* NiBi2F8, Pb-for-Bi substitution in a sheet, 1/6 substitution: GGA-PBEsol (remark: not the ground state) net spin moment of the cell 7 μB, largest spin moment on one atom 1.797 μB
* Ga2TeS, two-dimensional structure: r²SCAN electron affinity 4.1 eV
* Cu3TaSe2Te2 (Cmm2), Ag substituting for Cu (site 2 of 2), 1 in 12: GGA-PBEsol calculated widest gap near the Fermi level 1.126 eV, calculated gap between filled and empty levels 1.126 eV
* MgSc3N (Pm-3m), neutral N vacancy, 35-atom host supercell: r²SCAN mean outward shift of the defect site's first shell of neighbours 0.089 Å, largest shift of a host atom 0.089 Å
* AuBiTe(001) slab (P213), 3.4 Å thick: HSE calculated band gap 0.8 eV
* α-Sr3P2O8: GGA-PBEsol formation energy -3.0 eV per atom; vs measured: formation enthalpy -4129 kJ/mol (298 K)
* NbSn2S6 (P-31m), two-dimensional structure, 2 ML: r2SCAN+D3(BJ) cleavage energy 0.3 J/m²
* Y10Sn3Te3 (P-62m), neutral Te interstitial, 32-atom host supercell: r²SCAN largest shift of a host atom 0.220 Å
* Zr2NiS4(010) slab (Cm), 3.6 Å thick: r2SCAN+rVV10 ionization energy 5.4 eV
* K4H3F (I4/mmm), (100) surface, 11.0 Å film: HSE ionization energy 4.5 eV
* SrGe2P2 (R-3m), two-dimensional structure, 2 ML: rVV10 electron affinity 3.9 eV
* Sc2S3 (Fddd), Pd-for-Sc substitution (site 1 of 2), 1/16 substitution: AM05 (remark: doubtful) calculated widest gap near the Fermi level 0.383 eV; vs measured: undoped Sc2S3 (Fddd): band gap 2.53 eV (powder, diffuse reflection spectroscopy)